Calculated properties

Crystal & Space group & Method & Remark & Result & measured \\
\hline
KP$_3$O$_8$(0001) slab & P-3, No. 147 & r2SCAN & may be polar & surface energy 1.6 J/m² & - \\
C15 Au$_2$Bi & - & r2SCAN+rVV10 & - & volume 21 Å³ per atom & volume 20.87 Å³/atom (diffraction) \\